compound & symmetry & system & theory & remark & result & experimental value \\
\hline
half-Heusler HfCoBi & F-43m & - & PBEsol & - & Poisson's ratio (Voigt–Reuss–Hill average) 0.275; polycrystalline P-wave velocity 4.283 km s⁻¹; transverse wave speed c$_{T}$ in a polycrystalline solid 2.385 km s⁻¹; elastic-constant Debye temperature T$_{D}$ 296.0 K & - \\
delta-niobium mononitride & - & - & PW91 & - & Poisson's ratio (Voigt–Reuss–Hill average) 0.324; polycrystalline P-wave velocity 7.597 km s⁻¹; transverse wave speed c$_{T}$ in a polycrystalline solid 3.879 km s⁻¹; elastic-constant Debye temperature T$_{D}$ 585.0 K & Poisson's ratio = 0.26 (sound velocity), Debye temperature = 363 K (calorimetric, heat capacity); NbN (hexagonal epsilon-NbN, P63/mmc): longitudinal speed of sound = 8.77 km/s (ceramic, 300 K, ultrasonic interferometry), transverse speed of sound = 4.91 km/s (ceramic, 300 K, ultrasonic interferometry) \\
SrCaTi$_{2}$O$_{6}$ & Fm-3m & - & PBEsol & - & Poisson's ratio (Voigt–Reuss–Hill average) 0.248; polycrystalline P-wave velocity 8.644 km s⁻¹; transverse wave speed c$_{T}$ in a polycrystalline solid 5.006 km s⁻¹; elastic-constant Debye temperature T$_{D}$ 730.1 K & - \\
CdTe (cadmium telluride) & - & on the lattice of HgTe & PBE & - & Poisson's ratio (Voigt–Reuss–Hill average) 0.318; polycrystalline P-wave velocity 3.058 km s⁻¹; transverse wave speed c$_{T}$ in a polycrystalline solid 1.581 km s⁻¹; elastic-constant Debye temperature T$_{D}$ 158.1 K & unstrained CdTe (F-43m): longitudinal speed of sound = 3.08 km/s; unstrained CdTe (zinc blende, F-43m): Debye temperature = 163 K (from elastic constants); unstrained CdTe (zincblende, F-43m): Poisson's ratio = 0.41, transverse speed of sound = 1.7 km/s (300 K) \\
HfS$_{2}$ (hafnium disulphide) & Fd-3m & - & r²SCAN & - & Poisson's ratio (Voigt–Reuss–Hill average) 0.225; polycrystalline P-wave velocity 4.004 km s⁻¹; transverse wave speed c$_{T}$ in a polycrystalline solid 2.386 km s⁻¹; elastic-constant Debye temperature T$_{D}$ 276.7 K & - \\
zinc-blende AlP & F-43m & - & PBE+D3(BJ) & - & Poisson's ratio (Voigt–Reuss–Hill average) 0.275; theoretical Vickers hardness (H$_{v}$, empirical model) 7.094 GPa; polycrystalline P-wave velocity 7.990 km s⁻¹; transverse wave speed c$_{T}$ in a polycrystalline solid 4.453 km s⁻¹; elastic-constant Debye temperature T$_{D}$ 541.0 K & microindentation hardness = 5.5 GPa, Debye temperature = 687 K (300 K) \\
PbS (lead(II) sulfide) & Fm-3m & on the lattice of PbSe & PBE & - & Poisson's ratio (Voigt–Reuss–Hill average) 0.204; polycrystalline P-wave velocity 3.158 km s⁻¹; transverse wave speed c$_{T}$ in a polycrystalline solid 1.926 km s⁻¹; elastic-constant Debye temperature T$_{D}$ 204.2 K & unstrained PbS (Fm-3m): Poisson's ratio = 0.27 (polycrystal, PECS sintered), transverse speed of sound = 1900 m/s, or 1.9 km/s (300 K, ultrasonic pulse-echo); unstrained PbS (NaCl type, Fm-3m): longitudinal speed of sound = 3460 m/s; unstrained PbS (cubic, Fm-3m): Debye temperature = 227 K (single crystal) \\
L12 TiPd3 & Pm-3m & - & LDA & - & Poisson's ratio (Voigt–Reuss–Hill average) 0.297; polycrystalline P-wave velocity 5.869 km s⁻¹; transverse wave speed c$_{T}$ in a polycrystalline solid 3.153 km s⁻¹; elastic-constant Debye temperature T$_{D}$ 433.7 K & - \\
sphalerite (zinc sulphide) & - & - & PBE & - & Poisson's ratio (Voigt–Reuss–Hill average) 0.298; polycrystalline P-wave velocity 5.344 km s⁻¹; transverse wave speed c$_{T}$ in a polycrystalline solid 2.869 km s⁻¹; elastic-constant Debye temperature T$_{D}$ 350.0 K & Poisson's ratio = 0.29 (sphalerite, CVD material), longitudinal speed of sound = 5.398 km/s (295 K, Voigt-Reuss-Hill average of measured elastic constants), transverse speed of sound = 2.776 km/s (295 K, Voigt-Reuss-Hill average of measured elastic constants), Debye temperature = 315 K (cubic, 300 K) \\
half-Heusler ScNiSb & - & - & PBEsol & - & Poisson's ratio (Voigt–Reuss–Hill average) 0.239; polycrystalline P-wave velocity 5.570 km s⁻¹; transverse wave speed c$_{T}$ in a polycrystalline solid 3.262 km s⁻¹; elastic-constant Debye temperature T$_{D}$ 408.4 K & - \\
BaAl$_{2}$ & Fd-3m & - & rev-vdW-DF2 & - & Poisson's ratio (Voigt–Reuss–Hill average) 0.212; polycrystalline P-wave velocity 4.519 km s⁻¹; transverse wave speed c$_{T}$ in a polycrystalline solid 2.731 km s⁻¹; elastic-constant Debye temperature T$_{D}$ 303.4 K & - \\
Si (silicon) & - & - & PBE & - & Poisson's ratio (Voigt–Reuss–Hill average) 0.215; theoretical Vickers hardness (H$_{v}$, empirical model) 9.409 GPa; polycrystalline P-wave velocity 8.683 km s⁻¹; transverse wave speed c$_{T}$ in a polycrystalline solid 5.229 km s⁻¹; elastic-constant Debye temperature T$_{D}$ 629.4 K & Poisson's ratio = 0.22 (298 K), Knoop hardness = 1150 kgf/mm², or 11.28 GPa (cubic, 298 K), longitudinal speed of sound = 8.4 km/s (298 K), transverse speed of sound = 5.35 km/s (298 K, isotropic average from elastic moduli), Debye temperature = 645 K (single crystal, 280 K) \\
rocksalt magnesium sulphide & Fm-3m & - & r²SCAN & - & Poisson's ratio (Voigt–Reuss–Hill average) 0.222; polycrystalline P-wave velocity 7.818 km s⁻¹; transverse wave speed c$_{T}$ in a polycrystalline solid 4.676 km s⁻¹; elastic-constant Debye temperature T$_{D}$ 593.3 K & - \\
zinc-blende InP & F-43m & - & LDA & - & Poisson's ratio (Voigt–Reuss–Hill average) 0.294; theoretical Vickers hardness (H$_{v}$, empirical model) 5.121 GPa; polycrystalline P-wave velocity 4.887 km s⁻¹; transverse wave speed c$_{T}$ in a polycrystalline solid 2.641 km s⁻¹; elastic-constant Debye temperature T$_{D}$ 300.6 K & Poisson's ratio = 0.369 (zincblende, 300 K, stress and strain within {111} plane; derived from measured elastic constants, ultrasonic wave velocity), microindentation hardness = 4.1 GPa, longitudinal speed of sound = 5.16 km/s, transverse speed of sound = 3.1 km/s (zincblende, 300 K), Debye temperature = 321 K \\
half-Heusler ScAuSn & - & - & PBE & - & Poisson's ratio (Voigt–Reuss–Hill average) 0.291; polycrystalline P-wave velocity 4.139 km s⁻¹; transverse wave speed c$_{T}$ in a polycrystalline solid 2.249 km s⁻¹; elastic-constant Debye temperature T$_{D}$ 262.6 K & - \\
cubic hafnia & Fm-3m & - & LDA & - & Poisson's ratio (Voigt–Reuss–Hill average) 0.310; polycrystalline P-wave velocity 6.381 km s⁻¹; transverse wave speed c$_{T}$ in a polycrystalline solid 3.346 km s⁻¹; elastic-constant Debye temperature T$_{D}$ 510.6 K & HfO2 (P21/c): Debye temperature = 484 K (polycrystal, from elastic constants, from sonic-resonance elastic moduli); HfO2 (phase not stated): Poisson's ratio = 0.2 \\
rocksalt cerium monoxide & - & - & PBEsol & - & Poisson's ratio (Voigt–Reuss–Hill average) 0.277; polycrystalline P-wave velocity 5.707 km s⁻¹; transverse wave speed c$_{T}$ in a polycrystalline solid 3.167 km s⁻¹; elastic-constant Debye temperature T$_{D}$ 427.5 K & - \\
cubic BaSnO3 & Pm-3m & started as P4mm & MACE-MPA-0+D3(BJ) (machine-learned potential) & - & Poisson's ratio (Voigt–Reuss–Hill average) 0.242; polycrystalline P-wave velocity 6.050 km s⁻¹; transverse wave speed c$_{T}$ in a polycrystalline solid 3.530 km s⁻¹; elastic-constant Debye temperature T$_{D}$ 479.4 K & Poisson's ratio = 0.22 (ceramic, 298 K, 95% dense, derived from measured E and G), longitudinal speed of sound = 6.37 km/s (at 95% of full density, at room temperature, by ultrasonic pulse-echo, on a polycrystal), transverse speed of sound = 3333 m/s (cubic, single crystal, 298 K), Debye temperature = 522 K (cubic, ceramic, from elastic constants) \\
CdZnGa$_{4}$O$_{8}$ & F-43m & - & PBEsol & - & Poisson's ratio (Voigt–Reuss–Hill average) 0.338; polycrystalline P-wave velocity 6.465 km s⁻¹; transverse wave speed c$_{T}$ in a polycrystalline solid 3.195 km s⁻¹; elastic-constant Debye temperature T$_{D}$ 480.5 K & - \\
hcp Ni & P63/mmc & - & PBE & - & Poisson's ratio (Voigt–Reuss–Hill average) 0.328; polycrystalline P-wave velocity 5.754 km s⁻¹; transverse wave speed c$_{T}$ in a polycrystalline solid 2.909 km s⁻¹; elastic-constant Debye temperature T$_{D}$ 437.8 K & Ni (Fm-3m): longitudinal speed of sound = 5850 m/s, or 5.85 km/s, transverse speed of sound = 2.972 km/s (commercially pure); Ni (fcc, Fm-3m): Poisson's ratio = 0.31 (298 K); Ni (phase not stated): Debye temperature = 450 K (low temperature limit) \\
ordered In$_{0.75}$Ga$_{0.25}$P & P-43m & - & PBE & - & Poisson's ratio (Voigt–Reuss–Hill average) 0.269; theoretical Vickers hardness (H$_{v}$, empirical model) 5.202 GPa; polycrystalline P-wave velocity 4.941 km s⁻¹; transverse wave speed c$_{T}$ in a polycrystalline solid 2.778 km s⁻¹; elastic-constant Debye temperature T$_{D}$ 314.6 K & - \\
zinc aluminate spinel & Fd-3m & - & PBEsol & - & Poisson's ratio (Voigt–Reuss–Hill average) 0.281; polycrystalline P-wave velocity 8.602 km s⁻¹; transverse wave speed c$_{T}$ in a polycrystalline solid 4.749 km s⁻¹; elastic-constant Debye temperature T$_{D}$ 745.0 K & - \\
diamond (carbon) & - & - & rev-vdW-DF2 & - & Poisson's ratio (Voigt–Reuss–Hill average) 0.069; theoretical Vickers hardness (H$_{v}$, empirical model) 78.33 GPa; polycrystalline P-wave velocity 17.93 km s⁻¹; transverse wave speed c$_{T}$ in a polycrystalline solid 12.19 km s⁻¹; elastic-constant Debye temperature T$_{D}$ 2214 K & Poisson's ratio = 0.07 (diamond, CVD), Vickers hardness = 10000 kgf/mm² (diamond, natural), longitudinal speed of sound = 18.15 km/s (295 K, Voigt-Reuss-Hill average of measured elastic constants), transverse speed of sound = 12.8 km/s (diamond), Debye temperature = 1860 K (diamond, approximate value) \\
CsBaI$_{3}$ & Pm-3m & - & PBE & - & Poisson's ratio (Voigt–Reuss–Hill average) 0.326; polycrystalline P-wave velocity 2.223 km s⁻¹; transverse wave speed c$_{T}$ in a polycrystalline solid 1.129 km s⁻¹; elastic-constant Debye temperature T$_{D}$ 94.89 K & - \\
RbCdBr3 & Pm-3m & - & PBE+D3(BJ) & - & Poisson's ratio (Voigt–Reuss–Hill average) 0.309; polycrystalline P-wave velocity 3.197 km s⁻¹; transverse wave speed c$_{T}$ in a polycrystalline solid 1.682 km s⁻¹; elastic-constant Debye temperature T$_{D}$ 174.0 K & - \\
SnGe$_{2}$S$_{3}$ & P3m1 & - & PBEsol & doubtful & Poisson's ratio (Voigt–Reuss–Hill average) 0.248 & - \\
cubic PZO & - & - & LDA & - & Poisson's ratio (Voigt–Reuss–Hill average) 0.295; polycrystalline P-wave velocity 5.978 km s⁻¹; transverse wave speed c$_{T}$ in a polycrystalline solid 3.222 km s⁻¹; elastic-constant Debye temperature T$_{D}$ 445.6 K & - \\
cubic STO & - & - & WC & - & Poisson's ratio (Voigt–Reuss–Hill average) 0.239; polycrystalline P-wave velocity 8.152 km s⁻¹; transverse wave speed c$_{T}$ in a polycrystalline solid 4.773 km s⁻¹; elastic-constant Debye temperature T$_{D}$ 691.4 K & Poisson's ratio = 0.236, longitudinal speed of sound = 8.03 km/s (perovskite structure, polycrystal), transverse speed of sound = 4.78 km/s (perovskite structure, polycrystal), Debye temperature = 433 K (oxygen-deficient, n-type) \\
B2 IrAl & - & - & PBEsol & - & Poisson's ratio (Voigt–Reuss–Hill average) 0.324; polycrystalline P-wave velocity 5.314 km s⁻¹; transverse wave speed c$_{T}$ in a polycrystalline solid 2.713 km s⁻¹; elastic-constant Debye temperature T$_{D}$ 381.1 K & - \\
half-Heusler ScNiBi & F-43m & - & r²SCAN & - & Poisson's ratio (Voigt–Reuss–Hill average) 0.244; polycrystalline P-wave velocity 4.577 km s⁻¹; transverse wave speed c$_{T}$ in a polycrystalline solid 2.663 km s⁻¹; elastic-constant Debye temperature T$_{D}$ 324.2 K & - \\
cubic BaZrO3 & Pm-3m & started as Pm-3m & PBE & - & Poisson's ratio (Voigt–Reuss–Hill average) 0.245; polycrystalline P-wave velocity 6.705 km s⁻¹; transverse wave speed c$_{T}$ in a polycrystalline solid 3.897 km s⁻¹; elastic-constant Debye temperature T$_{D}$ 519.0 K & Poisson's ratio = 0.237 (polycrystal, 96% dense, 298 K), Debye temperature = 544 K (from elastic constants, ultrasonic pulse echo) \\
HAlO$_{2}$ & Pa-3 & - & PBEsol & - & Poisson's ratio (Voigt–Reuss–Hill average) 0.224; polycrystalline P-wave velocity 10.68 km s⁻¹; transverse wave speed c$_{T}$ in a polycrystalline solid 6.368 km s⁻¹; elastic-constant Debye temperature T$_{D}$ 1110 K & HAlO2 (Pmn21): longitudinal speed of sound = 10.04 km/s (single crystal, 295 K, Brillouin scattering), transverse speed of sound = 6.41 km/s (single crystal, 295 K, Brillouin scattering) \\